Calculated properties

When a sheet of Sb8Se6Te3S3 is calculated with HSE06 (remark: doubtful), the CBM depth below vacuum is 4.00 eV.
We ran HSE03 on the (11-20) surface of In2PAs in P3m1 (4.3 Å film) and found that its computed smallest valence-to-conduction band gap at the same k-point is 2.395 eV.
When a two-dimensional (2D) nanosheet of CrSBr (chromium sulfide bromide) is calculated with PBEsol, the magnetization M is 1.00 Bohr magnetons per atom.
We ran MACE-MPA-0 (machine-learned potential) on Ru2GeSi in P2_1 and found that its shear modulus (VRH average) is 98.66 GPa and its modulus of elasticity (Hill average) is 246.9 GPa.
We ran PBE+D3(BJ) on VSnS4 in P2/m (remark: not the ground state) and found that its near-Fermi-level density of states (DOS, window half-width ≈ 0.4 eV) is 0.508 states/eV per atom and its maximum spin magnetic moment on a single atom is 0.811 μB.
We ran PET-OMAD-S (machine-learned potential) on SnGe in P63mc and found that its shear modulus (VRH average) is 24.27 GPa, its modulus of elasticity (Hill average) is 62.36 GPa, its elastic tensor component C11 is 81.63 GPa, its elastic tensor component C12 is 32.84 GPa, its elastic tensor component C13 is 28.74 GPa and its elastic tensor component C33 is 91.14 GPa.
We ran r²SCAN on ThAl2Pt in Cmcm and found that its computed E_g is 0.00 eV.
When the (10-10) face of HfN (hafnium nitride) in P6_3/mmc (d_slab = 10.8 Å) is calculated with r²SCAN, the work function Φ is 3.94 eV. Experimentally, HfN (Fm-3m) has a work function of 3.7 eV.
When GaIn2B5N8 in Pm is calculated with PBEsol, the calculated density is 5.228 g cm⁻³, the average nearest-neighbor distance is 1.610 Å, the cell parameter a is 5.230 Å, the lattice parameter b is 2.740 Å, the unit-cell edge length c is 10.47 Å and the lattice angle β of the conventional cell is 99.84 degrees.
When Ga3AlO6 in R3 is calculated with PBE+D3(BJ), the computed largest eigenvalue gap in the neighborhood of the Fermi level is 3.521 eV and the computed energy gap between occupied and unoccupied states is 3.521 eV. Experiment gives Al0.5Ga1.5O3 (alloy, monoclinic beta, C2/m) a band gap of 5.15 eV (film, XPS energy loss onset).
When a two-dimensional (2D) nanosheet of 3R-tantalum carbosulfide in R-3m (1-layer) is calculated with PBE, the near-Fermi-level density of states (DOS, window half-width ≈ 0.2 eV) is 0.263 states/eV per atom.
We ran PBE on a (11-20)-oriented Ru3Cu surface in P-6m2 (d_slab = 5.4 Å) and found that its work function Φ is 4.37 eV.
When neutral V(Te) (next to 2 Bi) in BiSb3Te6 in Cm (30 atoms per supercell, pure elements as reference) is calculated with PBE+rVV10L (remark: doubtful: it includes the strain energy of another functional's geometry), the energy of formation is 1.08 eV.
When the (101) face of Ni2B (dinickel boride) in I4/mcm (d_slab = 4.9 Å) is calculated with PBE, the average nearest-neighbor distance is 2.048 Å, the slab thickness between the outermost nuclei is 3.537 Å and the minimum interatomic distance is 2.046 Å.
We ran LDA on a (10-10)-oriented C14 Laves phase MgZn2 surface (d_slab = 13.4 Å) and found that its near-Fermi-level density of states (DOS, window half-width ≈ 0.2 eV) is 0.318 states/eV per atom.
We ran HSE06 on a sheet of SnGeSSe in Pm (4 layers) (remark: doubtful) and found that its CBM depth below vacuum is 4.08 eV.